Simulation summary

Calculations on MgPb2Se3 (P-3m1) with PBEsol (remark: without LO-TO splitting) yield a maximum zone-center phonon frequency (no LO-TO splitting) of 226 cm^-1. Calculations on SrZnSi (P63/mmc) with HSE06 (remark: without LO-TO splitting) yield a maximum zone-center phonon frequency (no LO-TO splitting) of 294 cm^-1. With PBEsol+U, we obtain for Sr3VO4 (P2/c) a largest local magnetic moment (spin contribution) of 2.753 μB. Calculations on CrRe3Fe2Al2 (Fmmm) with r2SCAN yield a cell volume per atom of 12.9 Å³/atom. With HSE06+D3, we obtain for BeSe (P4/nmm) (-1% uniaxial strain along [100]) a lowest zone-center optical phonon frequency (negative if imaginary) of 137.0 cm^-1. Calculations on HfNb3C4 (Pm-3m) with SevenNet-0 (machine-learned potential) yield a longitudinal sound velocity vl (polycrystalline) of 7.339 km s⁻¹, a transverse sound velocity vt of the polycrystalline aggregate of 4.014 km s⁻¹ and a Debye temperature from elastic constants of 587.5 K. With Stillinger-Weber (force field), we obtain for ordered Hg0.8Cd0.2Se0.4Te0.6 (Imm2) ((010) biaxial strain, ε = +0.5%) a total energy per atom referenced to zero strain of 0.347 meV per atom and a ⟨σ∥⟩ (tension positive) of 0.355 GPa. Calculations on TaCo2Al (Fm-3m) (-1.5% uniaxial deformation along [110]) with TPSS yield a density of states within about 0.2 eV of the Fermi energy of 0.238 states/eV per atom, an average vF of 4.225 10⁵ m/s, a spin polarisation of the electronic states near the Fermi level of 98.30 % and a largest local magnetic moment (spin contribution) of 1.028 μB. As measured, unstrained TaCo2Al (Fm-3m) has an ordered moment of 0.75 μB (for Co). Calculations on Hf2Zr4Ni3Ru3 (I4/mmm) with r2SCAN yield a cell volume per atom of 16.8 Å³/atom. With revM06, we obtain for BaSr2Al4O9 (R-3m) a theoretical minimum direct energy gap of 6.869 eV. Calculations on ordered In0.5Al0.5S (Cm) with r2SCAN+rVV10 yield a lowest zone-center optical phonon frequency (negative if imaginary) of 32.37 cm^-1. Calculations on VSe2 (R3m) (at 2 GPa) with HSE06+D3(BJ) yield a cell volume per atom of 18.1 Å³/atom.